revTPSS run on hexagonal HfB₂ finished: lattice constant a = 3.130 Å, lattice constant c = 3.452 Å [observed: a = 3.141, c = 3.47 Å (ZrB2 type, hexagonal, X-ray diffraction)]
AM05 run on zinc-blende BSb finished: lattice constant a = 5.220 Å
PBEsol run on Pd2Al (Pnma) finished: lattice constant a = 5.387 Å, lattice constant b = 4.051 Å, lattice constant c = 7.778 Å
PBEsol run on C15 Rh₂La (#227) finished: lattice constant a = 7.578 Å [observed: a = 7.628 Å (diffraction)]
rVV10 run on C15 ZrFe2 (Fd-3m) finished: lattice constant a = 7.057 Å [observed: a = 7.072 Å (C15 (MgCu2 type))]
RPBE run on TiCu₂Rb₂S₄ (#132) finished: lattice constant a = 5.753 Å, lattice constant c = 13.781 Å [observed: a = 5.605, c = 13.154 Å (153 K, X-ray diffraction)]
rev-vdW-DF2 run on vacancy-ordered double perovskite Cs2SnBr6 (Fm-3m) finished: lattice constant a = 10.820 Å [observed: a = 10.8 Å]
r2SCAN0 run on C40 TaSi2 (P6422) finished: lattice constant a = 4.751 Å, lattice constant c = 6.538 Å [observed: a = 4.773, c = 6.552 Å (CrSi2 type)]
r2SCANh run on TiP-type MoC finished: lattice constant a = 3.024 Å, lattice constant c = 10.466 Å [observed: a = 2.932, c = 10.97 Å (γ', TiP type, probably stabilised by oxygen or other impurities)]
vdW-DF2 run on Au₂Er (#139) finished: lattice constant a = 3.853 Å, lattice constant c = 9.277 Å [observed: a = 3.662, c = 8.92 Å (diffraction)]
PBE run on inverse Heusler GaCoFe₂ finished: lattice constant a = 5.731 Å
rev-vdW-DF2 run on hexagonal InTbO₃ (#185) finished: lattice constant a = 6.330 Å, lattice constant c = 12.324 Å [observed: a = 6.319, c = 12.295 Å (hexagonal YMnO3 type)]
LAK run on SnZrS₃ (#62) finished: lattice constant a = 9.571 Å, lattice constant b = 3.801 Å, lattice constant c = 14.415 Å [observed: a = 9.188, b = 3.717, c = 13.839 Å (diffraction, on the paper's own axes)]
r2SCAN run on AuHf (#129) finished: lattice constant a = 3.491 Å, lattice constant c = 6.330 Å [observed: a = 3.46 Å (TiCu type (B11))]
vdW-DF-cx run on InBr₃ (#12) finished: lattice constant a = 6.743 Å, lattice constant b = 11.673 Å, lattice constant c = 6.748 Å, cell angle β = 108.88 degrees [observed: a = 6.646, b = 11.641, c = 6.633 Å (diffraction, on the paper's own axes)]
r2SCAN+U run on monoclinic perovskite MnBiO₃ (#15) finished: lattice constant a = 9.582 Å, lattice constant b = 5.634 Å, lattice constant c = 9.891 Å, cell angle β = 110.74 degrees [observed: a = 9.552, b = 5.627, c = 9.878 Å (single crystal, 300 K, single-crystal X-ray diffraction, on the paper's own axes)]
SCAN run on CaWO4 (I41/a) finished: lattice constant a = 5.229 Å, lattice constant c = 11.301 Å [observed: a = 5.25, c = 11.4 Å (scheelite)]
MS2 run on Co₃YB₂ (#191) finished: lattice constant a = 5.032 Å, lattice constant c = 2.938 Å [observed: a = 5.051 Å (298 K)]
PBE run on AgHf (#129) finished: lattice constant a = 3.443 Å, lattice constant c = 6.641 Å
PBE0 run on D022 Al₃Nb (#139) finished: lattice constant a = 3.825 Å, lattice constant c = 8.583 Å [observed: a = 3.841, c = 8.609 Å (D0_22)]
HSEsol run on VKO₃ (#57) finished: lattice constant a = 5.174 Å, lattice constant b = 10.595 Å, lattice constant c = 5.624 Å [observed: a = 5.176, b = 10.794, c = 5.68 Å (diffraction, on the paper's own axes)]
LAK run on TaTlS₃ (#62) finished: lattice constant a = 9.543 Å, lattice constant b = 3.573 Å, lattice constant c = 14.797 Å [observed: a = 9.228, b = 3.503, c = 14.209 Å (diffraction, on the paper's own axes)]
HSE06 run on D022 TaAl3 (I4/mmm) finished: lattice constant a = 3.829 Å [observed: a = 3.84 Å (tI8)]
PBE run on tetragonal U₃Si finished: lattice constant a = 6.006 Å, lattice constant c = 8.530 Å [observed: a = 6.029, c = 8.696 Å (tI16)]